Simulation summary

PBE gives tellurium-I a cell volume per atom of 35 A^3/atom. Measurements on it find a volume of 33.94 Å³/atom (diffraction). PET-OMat-S (machine-learned potential) predicts that TiPdNi2Si4 [Pm, monoclinic] (-2% biaxial strain in the (001) plane) has a cell volume per atom of 14 A^3/atom. SevenNet-0 (machine-learned potential) predicts that Ce2RuInO6 [P4/mmm, tetragonal] has an E_form of -2.0 eV per atom. PBEsol gives YNbCoPd [Amm2, orthorhombic] (at 6 GPa) a cell volume per atom of 17 A^3/atom. LDA (VWN) predicts that MoP [P63/mmc] (started as P63/mmc) has a DOS within ~0.2 eV of EF of 0.429 states/eV per atom. PET-OMAD-S (machine-learned potential) gives NbTa3 [P2/m, monoclinic] (remark: without LO-TO splitting) an ω_max(Γ) of 180 cm⁻¹. PET-MAD-S 1.6 (machine-learned potential) gives TaSi3CGe3 [Cm, monoclinic] a wavenumber of the lowest-lying optical phonon at the Brillouin zone centre (negative if imaginary) of 56.87 cm⁻¹. PBE predicts that Si2N2O (disilicon dinitride oxide) [Imm2, orthorhombic] has an E_form of -1.6 eV per atom. When Si2N2O (sinoite, Cmc21) is measured, the formation enthalpy is -887.5 kJ/mol (298.15 K).